dolomite-type SrSnB2O6 by r²SCAN+rVV10 => volume 12 Å³/atom; vs lab value: volume = 11.82 Å³/atom (diffraction)
Cs4Mo4TeO32S7 [No. 143] by r²SCAN+U => volume 16 Å³/atom